Simulation summary

Calculations on BaSnAs (space group P21/m) with GGA-PBEsol (remark: doubtful: it relaxed to a cell whose proportions differ from the given one's by over 8%) yield a volume of 31.4 Å3/atom.

Calculations on CdF₂ (space group No. 136) with r2SCAN+D4 yield a relative permittivity εr (electronic contribution, averaged over directions) of 2.424, an isotropically averaged refractive index n(λ → ∞) of 1.557 and a Δn (ne − no) of 0.040. When CdF2 (Fm-3m) is measured, the refractive index is 1.5726 (at 632.8 nm). When CdF2 (fluorite, Fm-3m) is measured, the electronic permittivity is 2.4.

With SevenNet-l3i5 (machine-learned potential), we obtain for Pd₄S (space group No. 114) (-1% [110] uniaxial strain) a strain energy of 0.446 meV atom⁻¹ and a σ (uniaxial, tension positive) of -0.925 GPa.

Calculations on PtPbSe (space group No. 29) with rev-vdW-DF2 yield a calculated band gap Eg of 0.00 eV.

With GGA-PBEsol, we obtain for W₂IrCu (space group No. 65) a formation energy per atom of 0.06 eV/atom.

With DFT-LDA, we obtain for AlAsSiSe (space group No. 156) (+2% [112̄0] uniaxial strain) a strain energy of 2.791 meV atom⁻¹ and a σ (uniaxial, tension positive) of 1.916 GPa.

Calculations on CaPbHfZrO₆ (space group No. 8) with GGA-PBEsol (remark: doubtful: the cell and its end members may not have kept one structure) yield a ΔH_mix relative to CaPbHf₂O₆ (Imm2) and CaPbZr₂O₆ (Imm2) of 0.035 meV atom⁻¹.

Calculations on B1 ScN with GGA-PBEsol yield a bulk modulus B of 214 GPa. In the lab, it shows a bulk modulus of 221 GPa (powder, synchrotron XRD in a diamond anvil cell to 53.9 GPa).